{"formula": "W4Ru5Al", "sg": "P4/mmm", "xc": "PET-OMat-S (machine-learned potential)", "remark": "without LO-TO splitting", "maximum zone-center phonon frequency (no LO-TO splitting) [cm-1]": 336}
{"formula": "Hg5Se3Te2", "sg": "Imm2", "case": "P = 1 GPa", "xc": "PBEsol", "cell volume per atom [Å³ per atom]": 30.5}
{"formula": "SnGe4Si7", "sg": "P3m1", "xc": "GFN1-xTB (tight binding)", "cell volume per atom [Å³ per atom]": 23.4}
{"formula": "Ta2Se5", "sg": "Pmmn", "case": "ε_biax = -3% in the (001) plane", "xc": "r2SCAN+D3(BJ)", "cell volume per atom [Å³ per atom]": 31.0}
{"formula": "Ti6IrBi", "sg": "Pm-3", "xc": "PBEsol+DMFT", "largest paramagnetic-state d-shell local moment at long times [Bohr magnetons]": 0.182, "largest instantaneous d-shell magnetic moment [Bohr magnetons]": 1.662, "m*/m_band": 1.204}
{"formula": "SrGaSiH", "sg": "P3m1", "case": "ε_biax = -1.2% in the (10-10) plane", "xc": "HSE06", "remark": "without LO-TO splitting", "maximum zone-center phonon frequency (no LO-TO splitting) [cm-1]": 1167}
{"formula": "Pd2AuBi4", "sg": "R-3m", "case": "P = 3 GPa", "xc": "r2SCAN", "density of electronic states g(E) within roughly 0.2 eV on either side of the Fermi level [states/eV per atom]": 0.361}
{"formula": "wurtzite InP", "sg": "P63mc", "case": "+1.5% shear strain between [0001] and [1-100]", "xc": "HSE06", "calculated smallest direct gap [eV]": 1.457, "harmonic mean of the directional hole effective masses [m_0]": 0.222, "elastic strain energy [meV atom⁻¹]": 0.537, "shearing stress [GPa]": 0.445, "measured": "InP (P63mc): band gap = 1.42 eV (nanostructure, 300 K, photoluminescence), hole mass = 0.81 m_e (nanostructure, along c, magneto-photoluminescence up to 29 T)"}